Calculated properties

1. LiCuHf₄S₈ (F4̄3m): PBEsol E_form -1.48 eV per atom
2. beta-InSe (P63/mmc), -1.5% biaxial strain in the (0001) plane: PET-OMAD-S+D3(BJ) (machine-learned potential) (remark: without LO-TO splitting) top zone-centre optical mode 237 cm^-1; vs measured: unstrained InSe (P63/mmc): highest zone-centre phonon 227 cm⁻¹ (micro-Raman at room temperature)